{"compound": "LaRu2B2", "space_group": "Fddd, orthorhombic", "system": "(101) surface", "method": "DFT (r2SCAN)", "work function [eV]": 3.50}
{"compound": "Nd6OsTe2", "space_group": "P-62m", "method": "DFT (r2SCAN)", "bulk modulus B [GPa]": 57}
{"compound": "Sr2BeO3", "space_group": "Cmce, orthorhombic", "method": "hybrid DFT (HSE06)", "theoretical direct band gap [eV]": 5.64}
{"compound": "Zr8C3N4", "space_group": "I4/mmm", "method": "DFT (r2SCAN)", "elastic shear modulus [GPa]": 157, "tensile modulus [GPa]": 382}
{"compound": "Hg3Sb2As4", "space_group": "C2/c, monoclinic", "system": "(20-1) surface", "method": "r2SCAN+rVV10", "remark": "perhaps lowered by a distortion", "E_surf [J/m²]": 0.46}
{"compound": "Gd4Zr3O12", "space_group": "P-1", "method": "DFT (r2SCAN)", "volumetric mass density [g/cc]": 6.99, "energy above the lowest-energy combination of other phases [meV per atom]": -25, "cohesive energy [eV per atom]": 7.31}
{"compound": "Nb5As4", "space_group": "I4/m, tetragonal", "system": "(110) surface", "method": "DFT (r2SCAN)", "work function [eV]": 4.10}
{"compound": "Mg2ZnS3", "space_group": "Cmc2_1, orthorhombic", "method": "hybrid DFT (HSE06)", "theoretical energy gap [eV]": 4.23}
{"compound": "Zr2TaC2", "space_group": "Pmmm", "method": "DFT (r2SCAN)", "bulk modulus B [GPa]": 212}
{"compound": "Co7Si16Sb", "space_group": "Fm-3m, cubic", "method": "DFT (r2SCAN)", "volumetric mass density [g/cc]": 5.07, "energy above the lowest-energy combination of other phases [meV per atom]": 125, "cohesive energy [eV per atom]": 4.82, "density of states at the Fermi energy [per eV per atom]": 0.16}
{"compound": "La8OsV7O32", "space_group": "P1, triclinic", "method": "hybrid DFT (HSE06)", "remark": "the magnetic order is undecided", "total magnetic moment per atom [μB/atom]": 0.02}
{"compound": "Pd2B", "space_group": "Pnnm", "system": "(110) surface, sites: 1", "method": "RPA, on RPBE's structures", "ΔE_H* (RPA) [eV]": -0.26}
{"compound": "V4SiC2", "space_group": "Cmcm, orthorhombic", "method": "DFT (PBEsol)", "volumetric mass density [g/cc]": 5.69, "energy above the lowest-energy combination of other phases [meV per atom]": 54, "density of states at the Fermi energy [per eV per atom]": 0.56}
{"compound": "NaInTe2", "space_group": "I4/mcm", "method": "r2SCANh", "volume per atom [Å³/atom]": 31.8, "measured": "volume 31.53 Å³/atom (diffraction)"}
{"compound": "Nb8Ni2PdSb4", "space_group": "I-42m, tetragonal", "system": "interstitial O", "method": "DFT (PBEsol)", "interstitial oxygen binding energy [eV]": 1.65, "effective volume of one added oxygen atom [Å³]": 7.2, "ΔM_tot of the cell on adding one O atom [μ_B]": 0.00}
{"compound": "PbLa2S4", "space_group": "I-42d, tetragonal", "method": "hybrid DFT (HSE06)", "theoretical direct band gap [eV]": 3.09, "theoretical band gap in the presence of spin-orbit coupling [eV]": 2.55}
{"compound": "Mn2Pd5In", "space_group": "P4/mmm, tetragonal", "method": "DFT (r2SCAN)", "E_form [eV per atom]": -0.53}
{"compound": "Ba5Sb2O2", "space_group": "Ima2", "method": "hybrid DFT (HSE06)", "theoretical direct band gap [eV]": 1.69}
{"compound": "Mg2GeSe4", "space_group": "Pnma, orthorhombic", "method": "DFT (r2SCAN)", "theoretical energy gap [eV]": 1.85, "measured": "band gap 2.02 eV (orthorhombic, single crystal)"}
{"compound": "CuSn2Sb3", "space_group": "I-4m2, tetragonal", "method": "r2SCAN+rVV10", "E_form [eV per atom]": 0.09}
{"compound": "Ca2SnN2", "space_group": "P4_2/mbc, tetragonal", "method": "DFT (r2SCAN)", "E_form [eV per atom]": -0.82}
{"compound": "W2B", "space_group": "I4/mcm, tetragonal", "system": "(211) surface", "method": "DFT (PBEsol)", "work function [eV]": 4.88}
{"compound": "ZrSnS3", "space_group": "Pnma, orthorhombic", "system": "(101) surface", "method": "r2SCAN+rVV10", "E_surf [J/m²]": 0.28}
{"compound": "Cu2AlBS4", "space_group": "I-4, tetragonal", "method": "an optimally tuned hybrid with spin-orbit coupling", "theoretical energy gap [eV]": 3.26}
{"compound": "Cu2MnTe3", "space_group": "Pmmn, orthorhombic", "method": "DFT (r2SCAN)", "total magnetic moment per atom [μB/atom]": 0.59}
{"compound": "VSbO4", "space_group": "Pbcn", "method": "r2SCAN+rVV10", "theoretical direct band gap [eV]": 2.31}
{"compound": "Mg3Rh2Hg", "space_group": "P-3m1, trigonal", "method": "DFT (r2SCAN)", "E_form [eV per atom]": -0.40}
{"compound": "Sc6Cu2O", "space_group": "P2_1/c, monoclinic", "method": "DFT (r2SCAN)", "total magnetic moment per atom [μB/atom]": 0.00}
{"compound": "GaAl3O6", "space_group": "R-3, rhombohedral", "system": "interstitial Mg", "method": "r2SCAN, against HSE06's band edges", "deepest defect transition level, from the nearer of the VBM and CBM [eV]": 1.26}
{"compound": "CsAgS3", "space_group": "C2/c, monoclinic", "method": "r2SCAN+rVV10", "elastic shear modulus [GPa]": 9, "tensile modulus [GPa]": 23}
{"compound": "NbSe2Cl2", "space_group": "P-1, triclinic", "system": "(001) surface", "method": "r2SCAN+rVV10", "ionisation energy [eV]": 5.46}
{"compound": "karrooite (MgTi2O5)", "space_group": "Cmcm", "method": "DFT (r2SCAN)", "volumetric mass density [g/cc]": 3.66, "cohesive energy [eV per atom]": 6.44, "measured": "density 3.58 g/cm³"}